Simulation summary

| crystal | space group | system | method | remark | result | observed |
|---|---|---|---|---|---|---|
| SrY2NiO5 | P212121 | - | r2SCAN+U | - | largest local moment 1.61 μB; spontaneous magnetization 0.00 T; energy gain of the FM state over the most stable alternative spin configuration -3 meV per magnetic atom | - |
| PbTiO3 | #148 | - | r2SCAN+U+rVV10 | - | calculated density 6.60 g/cm3 | PbTiO3 (P4mm): density = 7.9 g/cm³ (single crystal) |
| RbCuO | #63 | spin polarisation off | r2SCAN+U | - | volume per atom 23.5 Å^3/atom | RbCuO (I4/m): volume = 22.12 Å³/atom (diffraction) |
| LaVP2 | #57 | - | r2SCAN+rVV10 | the magnetic order is undecided | net magnetization 0.00 μB/atom | - |
| LaCu2O4 | #15 | - | r2SCAN | - | volume per atom 12.0 Å^3/atom | - |
| Pb5Ti6GeO18 | P4mm | - | r2SCAN+rVV10 | - | net magnetization 0.00 μB/atom | - |
| BeGa2S4 | I-4 | - | r2SCANh | - | volume per atom 19.1 Å^3/atom | - |
| Cr3Ni3Pd | P4/mmm | - | r2SCAN | - | calculated density 8.45 g/cm3; ΔE vs. competing phases 42 meV atom⁻¹; E_coh per atom 4.08 eV/atom; DOS(EF) 0.88 per eV per atom | - |
| CoTa2O7 | #21 | - | r2SCAN+U+rVV10 | - | calculated density 7.02 g/cm3; ΔE vs. competing phases 78 meV atom⁻¹ | - |
| GaTiN | #156 | - | r2SCAN | - | net magnetization 0.00 μB/atom | - |
| La3CuO5 | #62 | - | r2SCAN | - | volume per atom 17.5 Å^3/atom | - |
| Zn4BeO5 | #33 | - | r2SCAN | - | net magnetization 0.00 μB/atom | - |
| Tb6CrSbTe | #174 | - | r2SCAN | - | shear modulus 30 GPa; modulus of elasticity 76 GPa | - |
| Cu2PdO3 | #15 | - | r2SCAN+U | - | energy by which the lowest altermagnetic ordering is favored over its best non-AM competitor -2.9 meV per magnetic atom | - |
| Sr2PtGe | #38 | - | r2SCAN+rVV10 | - | bulk modulus B0 48 GPa | - |
| Ti9N | #65 | - | r2SCAN | - | net magnetization 0.00 μB/atom | - |
| Na2HfS3 | #63 | - | HSE06 | - | volume per atom 24.3 Å^3/atom | - |
| Fe9Sn | C2/m | - | r2SCAN | - | largest local moment 2.84 μB; spontaneous magnetization 2.19 T; absolute value of the spin polarization at EF 46 %; energy gain of the FM state over the most stable alternative spin configuration 37 meV per magnetic atom | - |
| In2WO3 | #2 | - | the learned potential PET-MAD, at its own relaxed structure and not DFT's | - | equilibrium volume predicted by a machine-learned interatomic potential 16.12 Å^3/atom; formation energy from a machine learning potential at its own optimized geometries -1.542 eV/atom; ΔE_MLIP vs. competing phases (all phases MLIP-relaxed) 33 meV atom⁻¹ | - |
| VTcO3 | #161 | - | r2SCAN | - | largest local moment 1.42 μB; spontaneous magnetization 0.00 T; absolute value of the spin polarization at EF 100 % | - |
| Rb2NiCr2Te4 | Fmmm | - | r2SCAN+rVV10 | - | shear modulus 10 GPa; modulus of elasticity 26 GPa | - |
| NaCoTaO4 | Pc | - | r2SCAN+U | - | calculated density 6.50 g/cm3; ΔE vs. competing phases 37 meV atom⁻¹ | - |
| VAu2N | #156 | - | r2SCAN | - | ΔEf -0.53 eV/atom | - |
| La2CuMnO6 | P-1 | - | r2SCAN+rVV10 | - | calculated density 7.04 g/cm3; ΔE vs. competing phases -30 meV atom⁻¹; E_coh per atom 6.09 eV/atom | - |
| Sc6Ge | #12 | - | r2SCAN | - | net magnetization 0.00 μB/atom | - |
| KCu2Cl4F | P4/mmm | - | r2SCAN | - | net magnetization 0.00 μB/atom | - |
| YCuZnAs2 | #156 | - | HSE06, on r2SCAN's cells | - | HSE06 bandgap pressure coefficient dE_g/dP -27.0 meV per GPa; dE_g/d(ln V) (HSE06) 2.35 eV | - |
| Hf2TiN4 | #12 | - | r2SCAN | - | calculated density 9.85 g/cm3; ΔE vs. competing phases 53 meV atom⁻¹; DOS(EF) 0.02 per eV per atom | - |
| Zn2OTe | #122 | - | r2SCAN+rVV10 | - | ΔEf -0.92 eV/atom | - |
| Sr2SnC3 | #12 | - | r2SCAN | - | ΔEf -0.39 eV/atom | - |
| ThMn2B2 | #139 | (105) face | r2SCAN | - | specific surface energy 1.91 J m⁻² | - |
| AlCrO4F | #19 | - | r2SCAN+rVV10 | - | calculated density 2.95 g/cm3; ΔE vs. competing phases -23 meV atom⁻¹; E_coh per atom 5.37 eV/atom | - |